Calculated properties

| Crystal | Symmetry | System | lab value | Functional | Remark | Result |
|---|---|---|---|---|---|---|
| 10H-ZnS | P63mc | -1% uniaxial strain along [11-20] | unstrained ZnS (10-layer polytype, P63mc): volume = 19.76 Å³/atom (diffraction) | r²SCAN | - | volume per atom 19.5 Å^3/atom |
| AuCu3Sn4 | C2/m | -2.25% biaxial strain in the (001) plane, other dimensions held | - | PBEsol | doubtful | avg. in-plane stress (+ = tension) -5.567 GPa |
| cubic HfO2 | Fm-3m | - | - | r²SCAN | - | direction-averaged hole mass mh (harmonic mean) 0.713 m₀ |
| rhombohedral ordered CdSe₀.₅Te₀.₅ | No. 160 | - | - | PET-MAD-S 1.6+D3(BJ) (machine-learned potential) | - | volume per atom 31.4 Å^3/atom |
| orthorhombic intermetallic TiTa | No. 65 | ε_biax = +1% in the (001) plane | - | PBEsol | - | mean density of states in a window of roughly ±0.2 eV centred on EF 1.741 states/eV per atom; average electron speed at the Fermi level 3.614 10⁵ m/s; E_strained − E_unstrained 2.140 meV atom⁻¹; avg. in-plane stress (+ = tension) 1.849 GPa |
| tetragonal NiSi₃P₄ | No. 121 | - | - | PBEsol | - | formation energy -0.28 eV atom⁻¹ |
| Pb3SnO4 | Pm | +1% biaxial strain in the (001) plane | - | LDA | - | calculated VBM–CBM gap 1.56 eV |
| orthorhombic intermetallic Ru₃Pt | No. 44 | ε_biax = +1.5% in the (001) plane | - | r²SCAN | - | volume per atom 14.2 Å^3/atom |
| trigonal In₆PAs₅ | No. 156 | ε_biax = +1.2% in the (0001) plane | - | PBEsol | - | E_strained − E_unstrained 2.649 meV atom⁻¹; avg. in-plane stress (+ = tension) 1.279 GPa |
| hexagonal intermetallic CaPt₂Al₉ | No. 191 | ε_biax = -1% in the (0001) plane | - | PBE | - | cell parameter a 8.130 Å; cell parameter along the c axis 3.970 Å; crystallographic density Dx 4.919 g/cm³; average nearest-neighbour interatomic distance 2.623 Å; shortest Ca–neighbor distance in the first coordination shell 3.468 Å; first-shell Ca bond distance (max.) 3.468 Å |
| monoclinic Sn₂GeSi₃N₈ | No. 6 | ε_biax = -2% in the (010) plane | - | PBE | - | first-shell N bond distance (max.) 2.064 Å; out-of-plane strain normal to (010) 0.741 % |
| cubic intermetallic EuNiGa₃ | No. 221 | - | - | PBE+U | - | maximum site-projected spin moment 6.690 μ_B |